First-principles data

PET-MAD-S 1.6 (machine-learned potential) predicts that K2TcF6 (potassium technetium fluoride) [P-3m1, #164] has a volume of 14.5 Å³ per atom. Measurements on K2TcF6 (P-3m1) find a volume of 14.91 Å³/atom (213 K, diffraction). PBEsol predicts that intermetallic Al3Ni4 [I4/mmm, #139] has a volume of 11.9 Å³ per atom. LDA gives Hf3Zr3PdSb2 [P-62m] a density of states within about 0.2 eV of the Fermi level of 0.674 states/eV per atom. r2SCAN-L predicts that Cr2ZrTiN4 [C2/m] (spins up-up-down) has a net moment of 0.05 μB per atom. PBEsol gives HfMnIr2Co2Ga2 [P-4m2] a lattice constant a of 4.185 Å, a lattice constant c of 6.155 Å, a density of 13.48 g/cm³ and a mean distance to the nearest neighbour of 2.568 Å. HSEsol predicts that TiFe2AlO6 [P4/mmm] (remark: doubtful: the cells may be in different spin or electronic states, so their differences needn't come from the stated change) has a largest spin moment on one atom of 2.709 μB. r2SCAN gives Co4Al3Si (cobalt aluminum silicide) [P4/mmm, #123] (at 10 GPa) a density of states within about 0.2 eV of the Fermi level of 0.292 states/eV per atom, a spin polarisation near the Fermi level of 58.31 % and a largest spin moment on one atom of 0.674 μB. r2SCAN+rVV10 predicts that C4H10F4GeS2 [P21/c] (at 4.5 GPa) (remark: doubtful) has a hole mass (harmonic mean over directions) of 7.728 m_e. WC gives intermetallic Ru2PtAl3 [P4/mmm, #123] (at 10 GPa) a density of states within about 0.2 eV of the Fermi level of 0.461 states/eV per atom. HSE06 gives Rb3TaS4 (rubidium tantalum sulfide) [I-43m, #217] a density of 3.499 g/cm³, a mean distance to the nearest neighbour of 2.668 Å, a lattice constant a of 8.127 Å and a mean distance from the S site to its first shell of neighbours of 2.279 Å. HSE06 predicts that Al2InPSb2 [Cm, #8] has a calculated smallest direct gap of 1.209 eV. PET-MAD-S 1.6 (machine-learned potential) predicts that Hf3TiBi2As2 [P-3m1] (P-3m1 order with 50% unlike pairs) has a shear modulus (Hill average) of 58.02 GPa, a Young's modulus (Hill average) of 146.8 GPa, a highest zone-centre vibration of the computed cell of 276.5 cm⁻¹, an energy relative to the P3m1 order of -1.135 meV/atom, a Poisson's ratio (Hill average) of 0.265 and a longitudinal speed of sound in a polycrystal of 4.061 km/s. PET-MAD-S 1.6 (machine-learned potential) gives Ag2BiSbSe4 [Cmme, #67] a lowest optical phonon at the zone centre (negative if imaginary) of -66.36 cm⁻¹. PBEsol gives intermetallic NbCo4Pt [F-43m, #216] (+3% biaxial strain in the (001) plane) a volume of 12.4 Å³ per atom. PBEsol predicts that BrGdS [P4/nmm, #129] has a largest spin moment on one atom of 6.761 μB. WC predicts that Fe3Co3Pt2 [Pmm2] has a density of states within about 0.2 eV of the Fermi level of 0.942 states/eV per atom, a spin polarisation near the Fermi level of -54.08 % and a largest spin moment on one atom of 2.657 μB. PBEsol gives Sr3NbFe2O9 [P-3m1] (remark: doubtful: differences from other cells or methods may come from unequal k-meshes, smearings or other settings) a largest spin moment on one atom of 2.728 μB. r2SCAN predicts that PbSn2HgSe4 (lead tin mercury selenide) [Imma, #74] (Imma order with 62% unlike pairs) has a density of 7.408 g/cm³, a mean distance to the nearest neighbour of 2.985 Å, a lattice constant a of 8.485 Å, a lattice constant b of 12.05 Å and a lattice constant c of 8.430 Å. vdW-DF3-opt2 gives Al4AsBiPSb [Pm, #6] a mean electron mass of 0.09 electron masses. r2SCAN predicts that Ce2MoO6 (cerium molybdenum oxide) [I-42m, #121] has a net moment of 0.22 μB per atom. PET-MAD-S 1.6 (machine-learned potential) predicts that Mg2O4Si [P-3m1, #164] has a volume of 10.4 Å³ per atom. In the lab, Mg2O4Si (Pnma) shows a volume of 10.37 Å³/atom (298 K, diffraction). r2SCAN gives Y4NO3 [Pm-3m] a volume of 14.0 Å³ per atom. r2SCAN+D3(BJ) gives C32H22Br2O2 [P-1] (at 2 GPa) (remark: doubtful) a hole mass (harmonic mean over directions) of 1.102 m_e. SCAN+rVV10 predicts that Ta3FeCo7Sn [R3m] has a density of states within about 0.4 eV of the Fermi level of 0.994 states/eV per atom, a spin polarisation near the Fermi level of -15.36 % and a largest spin moment on one atom of 2.145 μB.